DFT results

Formula  Symmetry  System  Functional  Average volume per atom [Å³/atom]  measured
LiMg$_{2}$GaS$_{4}$  I$\bar{4}$2m  -  DFT-r2SCAN  21.4  -
AlP$_{2}$O$_{5}$N  F222  -  DFT-r2SCAN  19.9  -
RbFe$_{2}$F$_{7}$  P$\bar{6}$2m  -  r²SCAN+U  46.0  -
O  C2/m  -  DFT-r2SCAN  12.2  -
Na$_{2}$MnS$_{3}$  C2/m  -  DFT-r2SCAN  18.8  -
Ca$_{2}$Au$_{2}$ZnAs  Pmc2$_{1}$  without spin polarization  DFT-r2SCAN  21.2  -
Li$_{3}$V$_{6}$O$_{13}$  Cm  -  r²SCAN+U  10.7  Li3V6O13 (C2/m): volume = 10.53 Å³/atom (295 K, diffraction)
LiTlO2  I41/amd  -  r²SCAN+rVV10  11.8  -
U$_{2}$Co$_{5}$B$_{4}$  Fmmm  -  DFT-r2SCAN  11.0  -
ordered PbZr$_{0.5}$Ti$_{0.5}$O$_{3}$  P4mm  -  r²SCANh  13.7  -
TlAgCdSe$_{2}$  Pmc2$_{1}$  -  r²SCAN+rVV10  25.9  -
SrFe$_{2}$Se$_{4}$  I422  -  DFT-r2SCAN  26.1  -
Fe$_{3}$GaN  R$\bar{3}$m  -  DFT-r2SCAN  11.1  -
ZrCoPb  P$\bar{6}$2m  -  DFT-r2SCAN  18.5  -
K2BaSnSe4  I-42d  -  DFT-PBE  34.0  -
SrRh$_{6}$As$_{4}$  I4mm  -  DFT-r2SCAN  17.2  SrRh6As4 (P-6m2): volume = 15.66 Å³/atom (diffraction)
La2Cr3O12  C222  -  DFT-r2SCAN  18.5  -
Na2V3O6  Cm  -  DFT-r2SCAN  11.2  -
TiV$_{2}$Ge$_{2}$  P4/mbm  -  DFT-r2SCAN  14.5  -
SrGe2O5  Pbam  -  DFT-HSE06  11.6  -
Tl$_{2}$PbHfS$_{4}$  C2/c  -  r²SCAN+rVV10  25.2  volume = 25.19 Å³/atom (296 K, diffraction)
OsSbAs  P2$_{1}$2$_{1}$2$_{1}$  -  DFT-r2SCAN  19.3  -
Li$_{5}$CuO$_{2}$(O$_{2}$)$_{3}$  Amm2  -  DFT-PBE  9.3  -
La2PdCuGe6  P4mm  -  DFT-r2SCAN  20.0  -